At the r²SCAN+D3(BJ) level, SnSi3As4S4 (space group P1) shows an electron effective mass m* of 0.49 m₀.
According to r2SCAN meta-GGA, ordered In0.75Ga0.25P0.25Sb0.75(11-20) surface (space group R3m, #160) (8.8 Å thin film) has a nearest-neighbor distance averaged over all atoms of 2.651 Å, a slab thickness d between the centres of the outermost atoms of 7.704 Å and a closest atom–atom distance of 2.522 Å.
According to DFT-LDA, LaGaSbBi (space group C222_1, #20) (remark: doubtful: it includes the strain energy of another functional's geometry) has an E_f of -0.66 eV atom⁻¹.
According to rSCAN, ordered In0.25Al0.75P0.5Sb0.25As0.25 (space group Cm, #8) has an electron effective mass m* of 0.17 m₀.
According to DFT (PBEsol), Te on the As site (Te_As) (next to 1 Al and 3 Ga) in Ga2Al4N3As3 (space group P3m1, #156) (substituted fraction x = 1/9) has a N(E) within ~0.4 eV of EF of 0.141 states/eV per atom.
According to HSE06 hybrid DFT, a (100) thin film of Pt2Al (approx. thickness 11 Å, Au instead of the outermost Pt) has a theoretical Eg of 0.00 eV.
According to MEAM (force field), Pt3Cu4(100) surface (space group I4/mmm, #139) (4.1 Å thin film) has an E_surf of 1.74 J m⁻².
At the DFT (PBEsol) level, BaCaAg2Zn2 (space group P-3m1) shows a lowest Γ-point phonon frequency excluding acoustic modes (imaginary reported as negative) of 58.66 cm-1.
According to r2SCAN meta-GGA, the (100) surface of SrMg2Ir2 (space group I4/mmm) (10.9 Å film) has a vacuum work function of 3.75 eV.
According to PBEsol+D3, Rb2CdF4(001) surface (space group I4/mmm, #139) (6.9 Å thin film) has an electron affinity of 1.43 eV.
According to DFT (PBEsol), Zr on the Ba site (Zr_Ba) in CaC2-type barium peroxide (substituted fraction x = 1/16) (remark: doubtful: the cells may differ in a second way, such as a distortion that only some of them made, so their differences needn't come from the stated change) has a substitution energy of -1.71 eV.
At the HSE06 hybrid DFT level, a neutral La-on-Ti antisite in SrLaTi2O6 (space group I-42m) (40-atom cell) shows a N(E) within ~0.4 eV of EF of 0.167 states/eV per atom.
At the DFT-LDA level, the (010) surface of FeNiSe4 (space group P21/c) (11.6 Å film) (remark: doubtful: it includes the strain energy of another functional's geometry) shows an E_surf of 0.75 J m⁻².
According to B1WC, IGZO (space group R3m, #160) has a theoretical maximum bandgap in the neighbourhood of the Fermi energy of 2.720 eV and a theoretical energy separation between the highest filled and lowest empty states of 2.720 eV. Measurements on InGaZnO4 (R-3m) find a band gap of 3.27 eV (powder, optical gap).
According to r2SCAN meta-GGA, a neutral Pt-on-Ca antisite in SrCa2Pt8Pd (space group C2/m) (36-atom cell) has a mean outward NN displacement Δr around the defect of -0.041 Å and a largest displacement magnitude among host-lattice atoms of 0.195 Å.
According to r²SCAN+SOC, Ir4Rh5(110) surface (space group I4/mmm, #139) (11.4 Å thin film) has a theoretical Eg of 0.00 eV.
At the r2SCAN meta-GGA level, Hf2Ge (space group I4/mcm, #140) shows a N(E) within ~0.4 eV of EF of 0.376 states/eV per atom.
At the PET-OMat-S (machine-learned potential) level, Rh5Co (space group P-3m1) shows an E_f of 0.03 eV atom⁻¹.
At the r2SCAN meta-GGA level, Ag7InSn2 (space group C2/m, #12) shows an E_f of 0.04 eV atom⁻¹.
According to DFT (PBEsol), BaAg3Sb2(110) surface (space group C2/m, #12) (13.2 Å thin film) has a N(E) within ~0.2 eV of EF of 0.226 states/eV per atom.
According to HSE06 hybrid DFT, Au3Ag2In(11-20) surface (space group P-6m2, #187) (5.9 Å thin film) (remark: doubtful: it includes the strain energy of another functional's geometry) has an E_surf of 0.72 J m⁻².
At the DFT (PBEsol) level, SrAg2GaS4(100) surface (space group I-42m, #121) (16.8 Å thin film) shows a vacuum work function of 5.99 eV.
At the HSE03 level, a neutral Cu-on-In antisite (next to 12 Cu and 4 In) in HfCu8In3 (space group P1) (36-atom cell) shows a N(E) within ~0.4 eV of EF of 0.187 states/eV per atom.
According to mBEEF, the (010) surface of NiAgIn2 (space group Imm2) (10.8 Å film) (remark: doubtful: it includes the strain energy of another functional's geometry) has an E_surf of 0.88 J m⁻².